Simulation summary

DFT (PBE) gives CrB-type NdGa a volume per atom of 26.5 Å³ per atom. Experimentally, it has a volume of 26.04 Å³/atom (diffraction).